Calculated properties

| Formula | Space group | Case | experiment | Functional | Remark | Maximum zone-center phonon frequency (no LO-TO splitting) [1/cm] |
|---|---|---|---|---|---|---|
| Mg2 Sn1 Te3 | Immm, No. 71 | - | - | MACE-MPA-0+D3(BJ) (machine-learned potential) | without LO-TO splitting | 199 |
| Cu1 In2 Sn1 | P4/mmm, No. 123 | - | - | PET-OMat-S (machine-learned potential) | without LO-TO splitting | 109 |
| Al1 Li2 Pd1 | F-43m, No. 216 | - | - | DFT-PBEsol | without LO-TO splitting | 438 |
| ordered K0.5Li0.5TaS3 | Cmmm, No. 65 | - | - | MACE-MPA-0 (machine-learned potential) | without LO-TO splitting | 413 |
| rocksalt RbCl | - | - | RbCl (Fm-3m): highest zone-centre phonon = 118 cm⁻¹ (film, far-infrared transmission) | revPBE | without LO-TO splitting | 85 |
| ScInN2 | R-3m | - | - | PET-OMat-S (machine-learned potential) | without LO-TO splitting | 545 |
| Cd2 Pt1 Zn1 | P4/mmm, No. 123 | - | - | SevenNet-l3i5 (machine-learned potential) | without LO-TO splitting | 190 |
| Au2Pb | Fd-3m | +2.4% biaxial strain in the (110) plane | - | DFT-PBEsol | without LO-TO splitting | 180 |
| ordered SnSe0.5S1.5 | - | two-dimensional structure, ε_biax = +0.75% in plane | - | PET-OMat-S (machine-learned potential) | without LO-TO splitting | 327 |
| ordered Sn0.1Ge0.9 | Imm2, No. 44 | - | - | GFN1-xTB (tight binding) | without LO-TO splitting | 238 |
| Ca1 P2 Pd2 | I4/mmm, No. 139 | - | - | AM05 | without LO-TO splitting | 466 |
| As3 Ga1 P1 Sb3 | Pmm2, No. 25 | - | - | DFT-PBEsol | without LO-TO splitting | 291 |
| beta-Si3N4 | P63/m, No. 176 | starting from the P63/m structure | highest zone-centre phonon = 1045 cm⁻¹ (beta, ceramic, 300 K, micro-Raman) | DFT-PBEsol | without LO-TO splitting | 1040 |
| ordered Sc0.25In0.25Al0.5N | I-4, No. 82 | +2% equibiaxial strain in (001), other strain components zero | - | DFT-PBE | without LO-TO splitting | 623 |
| ordered Hg0.5Zn0.5Te | R3m, No. 160 | +3% (0001) biaxial strain | - | Stillinger-Weber (force field) | without LO-TO splitting | 258 |
| Ba2 Cl4 I2 Mg1 | I4/mmm, No. 139 | - | - | MACE-MPA-0 (machine-learned potential) | without LO-TO splitting | 332 |
| cubic Cs3AlF6 | Fm-3m, No. 225 | ε_[110] = -1%, uniaxial | - | DFT-PBEsol | without LO-TO splitting | 549 |
| ordered Ge0.25Si0.75 | P2/m, No. 10 | - | Ge0.25Si0.75 (diamond-type random alloy, Fd-3m): highest zone-centre phonon = 502 cm⁻¹ (film, 300 K, Raman scattering) | Tersoff (force field) | without LO-TO splitting | 523 |
| LaHgAl3 | I4mm | - | - | PET-MAD-S 1.6 (machine-learned potential) | without LO-TO splitting | 336 |
| SrTiO3 | R3m | - | SrTiO3 (cubic perovskite, Pm-3m): highest zone-centre phonon = 546.1 cm⁻¹ (single crystal, 300 K, FTIR reflectivity) | DFT-PBE | without LO-TO splitting | 546 |
| rocksalt NiH | - | - | - | MACE-MPA-0 (machine-learned potential) | without LO-TO splitting | 425 |
| cubic antiperovskite Ca3SnO | - | -0.75% (001) biaxial strain | - | MACE-MPA-0+D3(BJ) (machine-learned potential) | without LO-TO splitting | 299 |
| ordered Sn0.5Si0.5O2 | Cmmm, No. 65 | +2.4% (001) biaxial strain | - | rigid-ion Morse (force field) | without LO-TO splitting | 889 |
| As1 Cl1 Mn2 | P3m1, No. 156 | - | - | MACE-MPA-0 (machine-learned potential) | not the ground state; without LO-TO splitting | 241 |